Cr4GeS8 [F-43m, cubic] / r2SCAN, at 300 K with vibrations / V(300 K) from r2SCAN with phonon contributions 18.67 A^3/atom
MnP-type NiGe / r2SCAN, at 300 K with vibrations / V(300 K) from r2SCAN with phonon contributions 13.46 A^3/atom; vs experiment: volume 13.40 Å³/atom (diffraction)
calcium nickel oxide (Ca2Ni3O8) [C2/m, monoclinic] / r2SCAN, at 300 K with vibrations / V(300 K) from r2SCAN with phonon contributions 11.16 A^3/atom
ZrAl4C4 [P-3m1] / r2SCAN, at 300 K with vibrations / V(300 K) from r2SCAN with phonon contributions 11.93 A^3/atom
scandium niobium gallium carbide (ScNbGaC) [P-6m2, hexagonal] / r2SCAN, at 300 K with vibrations / V(300 K) from r2SCAN with phonon contributions 15.58 A^3/atom
Nb3Te4Se2 [C2/m, monoclinic] / r2SCAN+rVV10, at 300 K with vibrations / V(300 K) from r2SCAN with phonon contributions 25.53 A^3/atom
epsilon-TaN [P-62m, hexagonal] / r2SCAN, at 300 K with vibrations / V(300 K) from r2SCAN with phonon contributions 11.44 A^3/atom; vs experiment: volume 11.34 Å³/atom (diffraction)
SrNb2O6 [P21/c] / r2SCAN, at 300 K with vibrations / V(300 K) from r2SCAN with phonon contributions 13.35 A^3/atom; vs experiment: volume 13.18 Å³/atom (diffraction)